Calculated properties

oP10-chromium tetraboride was studied in r²SCAN, where its bulk resistivity at room temperature equals 15.7 micro-ohm cm.

Within r2SCAN+U, tetragonal Ba4 Mo3 O10 (#139) is found to have a computed band gap E_g of 0.75 eV.

Na2Zn16Al (R3m) was studied in r²SCAN, where its average volume per atom equals 15.8 Å3/atom.

Within r²SCAN, La3Zn3Ge2SbO14 (P3) is found to have an average volume per atom of 13.7 Å3/atom. In the lab, La3Zn3Ge2SbO14 (C2) shows a volume of 13.53 Å³/atom (diffraction).

Within r²SCAN, MgIn5S8 (F-43m) is found to have a bulk modulus B_0 of 67 GPa.

beta-mercuric chromate was studied in r²SCAN, where its net magnetization equals 0.00 μ_B/atom.

orthorhombic Ag2 Ga9 Mg3 (#71) was studied in Meep, on r2SCAN, where its wire-grid polarisation extinction ratio for 365 nm light equals 31.5 dB and its transmittance of the wire-grid polariser at a wavelength of 365 nm equals 79 %.

orthorhombic perovskite barium zirconium sulfide was studied in r2SCAN+rVV10, where its modulus of rigidity (G) equals 36 GPa and its Young's modulus equals 95 GPa. Experiment gives it a Young's modulus of 84.2 GPa (single crystal, nanoindentation).

Bi2TiO5 (Cmc21) (compare: mixture) was studied in GGA-PBEsol, where its PBEsol equilibrium volume equals 15.09 Å3/atom and its E_f (PBEsol) equals -1.971 eV atom⁻¹.

Cu2MoO5 (C2/m) was studied in derived from displacements and Berry phases for the dielectric response (r2SCAN), where its mean infrared-active phonon frequency equals 136 cm-1.

Within r²SCAN, hexagonal F1 La1 Te1 (#194) is found to have a net magnetization of 0.00 μ_B/atom.

Within r2SCAN+rVV10, monoclinic Hf2 Sb3 Te1 (#8) is found to have a bulk modulus B_0 of 85 GPa.

Within r2SCAN, with independent particles, tetragonal Au1 Cs5 K4 (#139) is found to have an Im(ñ) of the film at 193 nm of 0.25 and a film refractive index at 193 nm of 0.91.

KScW2O8 (C2/m) was studied in HSE06, where its average volume per atom equals 12.3 Å3/atom.

Within r2SCANh, CuGaTeSe (Cc) (remark: without LO-TO splitting) is found to have a highest phonon wavenumber at q = 0 (without LO–TO splitting) of 238 cm-1.

Within r²SCAN, 1:2 ordered perovskite barium magnesium tantalate is found to have an average volume per atom of 13.7 Å3/atom. Measurements on Ba3MgTa2O9 (P-3m1) find a volume of 13.65 Å³/atom (diffraction).

The (10-14) surface plane of trigonal Al4 Fe7 Ga1 (#164) was studied in r²SCAN, where its surface formation energy equals 1.76 J/m^2.

Ca3ZnTe4 (P-43m) was studied in HSE06, where its computed band gap E_g equals 2.65 eV.

tetragonal Al1 In2 Sb3 (#119) was studied in r2SCAN+rVV10, where its phononic thermal conductivity κ_ph parallel to the crystallographic a axis at 300 K from the BTE at the r2SCAN level equals 13.62 W m⁻¹ K⁻¹, its lattice thermal conductivity along the b axis at 300 K (BTE, r2SCAN) equals 13.62 W m⁻¹ K⁻¹, its κ_L along c at 300 K (r2SCAN-BTE) equals 8.02 W m⁻¹ K⁻¹, its phonon mean-free-path at a normalised accumulated thermal conductivity of 0.5 at 300 K (Peierls–Boltzmann equation, r²SCAN) equals 237.1 nm, its direction-averaged phonon thermal conductivity of the isotopically pure crystal at 300 K from the Boltzmann transport equation with r2SCAN equals 11.82 W m⁻¹ K⁻¹ and its 4-phonon to total scattering rate ratio for heat-carrying modes (phonon BTE, r2SCAN, 300 K) equals 20.2 %.

Within r2SCAN+rVV10, rhombohedral P2 Se6 Zr1 (#146) is found to have a D_calc of 4.26 g/cm³, a ΔE vs. competing phases of -2 meV atom⁻¹ and a cohesive energy per atom of 3.85 eV atom⁻¹.

Within HSE06, Zr2TlN MAX phase is found to have a net magnetization of 0.00 μ_B/atom.

Within GGA-PBEsol, hexagonal K1 S6 Ta3 (#189) (wavelength: 555, thickness: 200) is found to have a minimum plasma energy over polarizations of 0.13 eV, a ratio of the two largest principal plasma energies (smaller/larger) of 1, an optical transmission window width above the lowest-energy plasmon of 1.17 eV, a 555 nm reflectivity of 24 %, a plasmonic figure of merit −ε′/ε″ at 555 nm of 0.00 and a lightness in CIE L*a*b* colour space of 56.3.

Within r²SCAN, Ac6NpO12 (R-3) (remark: the magnetic order is undecided) is found to have a net magnetization of 0.05 μ_B/atom.

orthorhombic F3 H1 Sr1 (#62) was studied in r2SCAN+rVV10, where its heat of formation equals -3.29 eV atom⁻¹.

Within r²SCAN, orthorhombic F1 Nb1 O4 Zr1 (#17) (temperature: 300, carriers: electrons, doping: 19) is found to have an electron mobility μ_e at 300 K along the second-highest-mobility axis (AMSET) of 9 cm2/V·s, a polar optical phonon (POP) fraction of intrinsic electron scattering at 300 K of 94 %, a 1/τ_POP (electrons, pure crystal, 300 K) of 96.6 per ps, an AMSET carrier mobility at an n-type doping level of 10¹⁹ cm⁻³ and T = 300 K of 10 cm2/V·s, an n-type electrical conductivity from AMSET at a carrier density of 10¹⁹ cm⁻³ and T = 300 K of 16 S/cm and an AMSET-calculated best-axis power factor (PF) at 300 K, maximized over electron concentration of 20.5 μW/(cm K²).

Within HSE06, hexagonal In2 P2 Sr1 (#194) is found to have a computed smallest direct band-gap energy E_g,dir of 0.97 eV, a computed E_g^SOC of 0.96 eV, a D_calc of 4.79 g/cm³ and a ΔE vs. competing phases of -61 meV atom⁻¹.

petzite Ag3AuTe2 was studied in Boltzmann equation in r2SCAN+rVV10, where its mean fractional phonon linewidth at T = 300 K from r²SCAN Boltzmann transport calculations equals 26.80 %.

monoclinic Ca1 Ge4 O9 (#5) was studied in r²SCAN, where its phononic thermal conductivity κ_ph parallel to the crystallographic a axis at 300 K from the BTE at the r2SCAN level equals 4.16 W m⁻¹ K⁻¹, its lattice thermal conductivity along the b axis at 300 K (BTE, r2SCAN) equals 3.13 W m⁻¹ K⁻¹, its κ_L along c at 300 K (r2SCAN-BTE) equals 7.76 W m⁻¹ K⁻¹, its phonon mean-free-path at a normalised accumulated thermal conductivity of 0.5 at 300 K (Peierls–Boltzmann equation, r²SCAN) equals 24.6 nm, its direction-averaged phonon thermal conductivity of the isotopically pure crystal at 300 K from the Boltzmann transport equation with r2SCAN equals 4.81 W m⁻¹ K⁻¹ and its 4-phonon to total scattering rate ratio for heat-carrying modes (phonon BTE, r2SCAN, 300 K) equals 5.0 %.

monoclinic Cu1 Mg1 O7 P2 (#14) was studied in r2SCAN+U, where its heat of formation equals -2.40 eV atom⁻¹.

tetragonal Hf1 N1 Ta2 (#129) was studied in r²SCAN, where its heat of formation equals -0.93 eV atom⁻¹.

Within Meep, on r2SCAN, CaGdPd2As2 (P63/mmc) is found to have an image contrast of the mask's dense lines of 96.9 % and a best focus (BF) difference between two pitches on the photomask of 6.6 nm.

Within r²SCAN, the (101) surface plane of tetragonal Fe8 Ir1 (#139) is found to have an E_vac − E_F of 4.10 eV.